rev-vdW-DF2 run on tetragonal barium ditelluride in I4/mcm finished: atomic volume = 38 Å³ per atom
r2SCAN+rVV10 run on orthorhombic CaSiH in Cmcm finished: atomic volume = 17 Å³ per atom
r2SCAN+rVV10 run on Ba2CaTeO6 in Fm-3m finished: atomic volume = 15 Å³ per atom
r²SCAN run on orthorhombic ScTeCl in Pmmn finished: atomic volume = 30 Å³ per atom
r²SCAN run on orthorhombic Cs₂CaSnO₄ in Pnma finished: atomic volume = 22 Å³ per atom
r²SCAN run on tetragonal LiZn₂BO₄ in I4̄2m finished: atomic volume = 10 Å³ per atom
r²SCAN run on orthorhombic Y₂NbN₃ in Immm finished: atomic volume = 13 Å³ per atom
HSE06 run on rhombohedral K₄BeP₂ in R3̄m finished: atomic volume = 32 Å³ per atom; vs experimental value: volume = 32.36 Å³/atom (diffraction)